DFT results

| crystal | space group | system | functional | remark | result |
|---|---|---|---|---|---|
| cubic Ca3CdF8 (calcium cadmium fluoride) | Pm-3m, #221 | - | r²SCAN | - | cell volume per atom 13 Å³ per atom |
| Pb3Ru3O10 | Imm2 | - | r²SCAN | - | magnetization M 0.0 μB/atom |
| monoclinic La2(CN2)3 | C2/m, #12 | - | HSE06 | - | calculated energy band gap 3.8 eV |
| monoclinic SrB3O5F | P21, #4 | - | r²SCAN | - | elastic shear modulus 89 GPa; Young's modulus 215 GPa |
| monoclinic Te2O5 | P21, #4 | - | the study of doping limits (r²SCAN, against HSE06's band edges) | - | p-type Fermi-level pinning energy above the valence-band maximum 0.99 eV |
| Ti2IrO6 | Pmma | - | r²SCAN | the magnetic order is undecided | maximum atomic magnetic moment μ_max 0.18 μB; magnetic polarization J 0.05 T; Fermi-level spin polarization magnitude 18 %; lowest energy among non-FM spin configurations, referenced to FM 0.0 meV per magnetic atom |
| cubic ReN (rhenium nitride) | Pm-3m, #221 | (100)-oriented surface, slab: large | BEEF-vdW, on RPBE's structures | - | H adsorption energy (BEEF-vdW) -0.52 eV; N adsorption energy (BEEF-vdW) -0.17 eV; hydrogen adsorption energy minus nitrogen adsorption energy with the BEEF-vdW functional -0.35 eV |
| tetragonal Li2TiSiO5 | P4/nmm, #129 | - | r²SCAN | - | elastic shear modulus 69 GPa; Young's modulus 171 GPa |
| Ca2SiS4 | Pnma | - | PBEsol ΔSCF, scaled to measurement | - | estimated lowest 4f→5d absorption energy of Ce³⁺ 2.78 eV |
| monoclinic RbInAs (rubidium indium arsenide) | P21/c, #14 | - | r²SCAN+rVV10 | - | cell volume per atom 33 Å³ per atom |
| H2Si2C2O | P-3m1 | - | r²SCAN | - | calculated minimum direct energy gap 4.38 eV |
| rhombohedral intermetallic CoIr2 | R-3m, #166 | - | r²SCAN | - | crystal density 18.45 g/cm³; E_compound − E_competing phases 46 meV atom⁻¹; cohesive energy Ec 6.28 eV atom⁻¹; N(EF) 0.85 per eV per atom |
| trigonal Dy6H (dysprosium hydride) | P-31m, #162 | - | r²SCAN | - | cell volume per atom 27 Å³ per atom |
| monoclinic Sr3Ta4O13 (strontium tantalum oxide) | P21, #4 | - | r²SCAN+rVV10 | - | Wulff-shape surface energy Σγ_hkl A_hkl/ΣA_hkl 1.07 J/m2; percentage of total facet area from the dominant form in the equilibrium morphology 48 %; ECS flatness 2.05 |
| tetragonal Be3CdPo4 | I-42m, #121 | - | r²SCAN+rVV10 | - | elastic shear modulus 25 GPa; Young's modulus 64 GPa |
| Lu2IrAl3 | P63/mmc | interstitial He | r²SCAN | in a cell of 12 atoms | binding energy of a single interstitial He atom -2.51 eV; volume change on inserting one He atom 6.1 Å³ |
| monoclinic K3AlTe3 (potassium aluminum telluride) | P21/c, #14 | - | r²SCAN+rVV10 | - | magnetization M 0.0 μB/atom |
| Ta4SbSe | Pmma | - | r²SCAN | - | magnetization M 0.0 μB/atom |
| triclinic Li2Bi2GaO5(OH)5 | P1, #1 | - | HSE06 | - | calculated minimum direct energy gap 3.19 eV |
| rhombohedral ScGa(BO3)2 | R-3, #148 | - | r²SCAN | - | crystal density 4.16 g/cm³; E_compound − E_competing phases 0 meV atom⁻¹; cohesive energy Ec 6.44 eV atom⁻¹ |
| monoclinic Si2B2O7 | P21/c, #14 | - | r²SCAN | - | bulk modulus B0 277 GPa |
| orthorhombic Y3Th5Co5Si9 (yttrium thorium cobalt silicide) | Amm2, #38 | - | r²SCAN | the magnetic order is undecided | maximum atomic magnetic moment μ_max 0.77 μB; magnetic polarization J 0.02 T; Fermi-level spin polarization magnitude 10 % |
| orthorhombic La2Lu3YMoSb2 | Pmm2, #25 | - | r²SCAN | - | crystal density 7.67 g/cm³; E_compound − E_competing phases 223 meV atom⁻¹; cohesive energy Ec 4.43 eV atom⁻¹; N(EF) 0.66 per eV per atom |
| VO(AsO4) | P21/c | - | r²SCAN+rVV10 | - | ΔHf -1.9 eV atom⁻¹ |
| monoclinic CaLaAgHgO4 | P2/c, #13 | Na_Ca center | r²SCAN, against HSE06's band edges | - | EA − EV of the dopant 0.81 eV; ionization energy of the deepest defect level, measured from the nearer band edge 0.81 eV |
| tetragonal Fe5Al3B2 (iron aluminum boride) | P4/mbm, #127 | (110)-oriented surface | r²SCAN | - | Ead of H using r²SCAN -0.75 eV; ΔE_CO* (r2SCAN) -1.98 eV; ΔE(H*) − ΔE(CO*) computed with r2SCAN 1.22 eV |
| orthorhombic YTaN2 (yttrium tantalum nitride) | Pnma, #62 | (010)-oriented surface | r²SCAN | - | surface energy 2.1 J/m2 |
| monoclinic Hg2(S2)(SO4) | P21/m, #11 | - | HSE06 | - | calculated energy band gap 3.3 eV |
| monoclinic MgTi2B6 (magnesium titanium boride) | C2/m, #12 | - | PBEsol | - | cell volume per atom 9 Å³ per atom |
| tetragonal Ta8Nb8PbSe7 (tantalum niobium lead selenide) | P4mm, #99 | (001)-oriented surface | r²SCAN+rVV10 | - | surface energy 0.3 J/m2 |
| orthorhombic ScTiO3 (scandium titanium oxide) | Pnma, #62 | (021)-oriented surface | r²SCAN | - | surface energy 1.4 J/m2 |
| cubic Dy5Ga3O12 (dysprosium gallium oxide) | Ia-3d, #230 | - | r²SCAN, with faces that a learned potential relaxed and DFT didn't | - | E_form of a 5 nm particle from MLFF-relaxed slabs not re-relaxed in DFT -3.084 eV atom⁻¹ |